DFT results

With PBEsol+D3(BJ), we obtain for CdZn3O4 (Amm2) an E_f of -1.34 eV atom⁻¹.
With MACE-MPA-0 (machine-learned potential), we obtain for SnGe2SiTe8 (P-4) an E_f of -0.05 eV atom⁻¹.
When MoC0.5 (alloy, β, hexagonal, P63/mmc) is measured, the band gap is 0 eV (a metal, no gap). Calculations on Mo₂C (P-31m, #162) with HSE06 yield a calculated energy gap of 0.00 eV.
With RS-DDH, we obtain for Ga2AlPAs2 (P3m1) (+0.75% biaxial strain in the (0001) plane) a calculated direct band gap of 1.653 eV.
Calculations on ordered Sc₀.₅Al₀.₅N (P-4m2, #115) (external pressure of 2 GPa) with PET-MAD-S 1.6 (machine-learned potential) yield a volume per atom of 12.2 Å³ per atom.
With PBEsol, we obtain for MoCo (P4/mmm, #123) ((001) biaxial strain, ε = -1%) a volume per atom of 12.4 Å³ per atom.
With PET-OMat-S (machine-learned potential), we obtain for Sc₄TiVPt₆ (C2/m, #12) (remark: without LO-TO splitting) a highest-frequency Γ mode without LO–TO splitting of 278 1/cm.
With HSE06, we obtain for In₂ScAlAs₄ (R3m, #160) (with the lattice vectors of In₂GaAlAs₄) a calculated energy gap of 1.59 eV.
With r2SCANh, we obtain for InGa3PAs3 (R3m) (+1% uniaxial strain along [1-100]) a volume per atom of 23.5 Å³ per atom.
With AM05, we obtain for TiRh₂Al₃ (P4/mmm, #123) ((001) biaxial strain, ε = +0.75%) a volume per atom of 14.1 Å³ per atom.
With PBEsol, we obtain for Mn₂RuSi (F-43m, #216) (remark: doubtful) a volume per atom of 11.7 Å³ per atom.
Calculations on CuPN₂ (I-42d, #122) with PET-OMat-S+D3(BJ) (machine-learned potential) yield a volume per atom of 9.5 Å³ per atom.
Calculations on Au₃Rh (Pm-3m, #221) with PBEsol yield a volume per atom of 16.1 Å³ per atom.
As measured, unstrained MnCu4In (P63mc) has an ordered moment of 4.5 μB (for Mn, at 22 K, by neutron diffraction). With LDA, we obtain for MnCu₄In (F-43m, #216) (under uniaxial strain of +2% in the [110] direction) a density of states within about 0.2 eV of the Fermi energy of 0.313 states/eV per atom, a near-E_F spin polarization of 36.09 % and a maximum atom-resolved spin moment of 3.709 μB.
With HSE06, we obtain for MgLi₂SnSSe₃ (Cm, #8) a volume per atom of 24.6 Å³ per atom.
Calculations on NaLi₂SeCl (I4mm, #107) with vdW-DF2 yield a volume per atom of 23.1 Å³ per atom.